First-principles data

BMnRe [Pnma, no. 62], no spin by DFT-PBE -> density 13.58 g/cm³, cohesive energy 6.28 eV/atom, states at Fermi level 0.72 per eV per atom
PdZn2 [P6222] by DFT-r2SCAN -> volume 14 Å³ per atom
AuBiK2Rb2 [P-6m2, no. 187] by DFT-HSE06 -> calculated band gap 1.2 eV
Cr3Cs2S4 [Cm, no. 8] by DFT-r2SCAN -> net moment 0.0 μB per atom
Co3OF5 [P1] by PBE+U -> largest atomic moment 2.73 μB, magnetisation 0.44 T, lead of parallel spins over the best other order -31 meV per magnetic atom
CuGeTi [Pnma, no. 62] by DFT-PBE -> density 6.93 g/cm³, energy above competing phases 22 meV/atom, cohesive energy 4.61 eV/atom, states at Fermi level 0.68 per eV per atom
Al2EuPt2 [I4/mmm, no. 139] by DFT-r2SCAN -> energy of formation -1.1 eV per atom
BiIO3Ra2 [P4/nmm, no. 129] by r2SCAN+rVV10 -> volume 25 Å³ per atom
La3CdMn4O12 [R-3c] by r2SCAN+U -> largest atomic moment 3.45 μB, magnetisation 0.75 T, size of the spin polarisation at Fermi level 100 %, lead of parallel spins over the best other order 73 meV per magnetic atom
HO2Rh [Pmn2_1, no. 31] by PBE+D3 -> volume 8 Å³ per atom
YOs2 [Fd-3m] by DFT-PBE -> energy of formation -0.3 eV per atom [expt.: YOs2 (P63/mmc): formation enthalpy = -74.4 kJ/mol (powder, direct synthesis calorimetry at 1473 K)]
CCd2NaTi2 [P6_3/mmc, no. 194] by DFT-r2SCAN -> volume 18 Å³ per atom
MnO6Sr2V [Fm-3m, no. 225] by DFT-r2SCAN -> net moment 0.2 μB per atom
Li2EuGeSe4 [I-42m] by DFT-r2SCAN -> density 4.85 g/cm³, energy above competing phases -11 meV/atom, cohesive energy 3.70 eV/atom
ScHBr [R-3m] by r2SCAN+rVV10 -> calculated band gap of a free layer 0.00 eV
FFe3O4 [Cc, no. 9] by r2SCAN+U -> calculated least direct gap 2.33 eV
AuBa2O8P2 [C2/m, no. 12] by DFT-r2SCAN -> calculated least direct gap 1.12 eV
BiFe4O12Sr3 [Pmm2, no. 25] by r2SCAN+U -> volume 12 Å³ per atom
NaHF(BF4) [C2] by DFT-r2SCAN -> calculated band gap 8.5 eV
LiNiO2 [P21/c] by r2SCAN+U -> density 4.83 g/cm³, energy above competing phases 7 meV/atom [expt.: LiNiO2 (layered, R-3m): density = 4.7 g/cm³]
Mn2TaMoO6 [R3] by r2SCAN+U -> volume 12 Å³ per atom
Al4GdLi [F-43m, no. 216] by DFT-r2SCAN -> energy of formation -0.3 eV per atom
CaAl2O(BO3)2 [R32] by DFT-r2SCAN -> volume 13 Å³ per atom
NaBeSb [P63/mmc] by DFT-r2SCAN -> density 3.68 g/cm³, energy above competing phases 3 meV/atom, cohesive energy 2.78 eV/atom [expt.: density = 3.71 g/cm³ (Ni2In type, directly measured density)]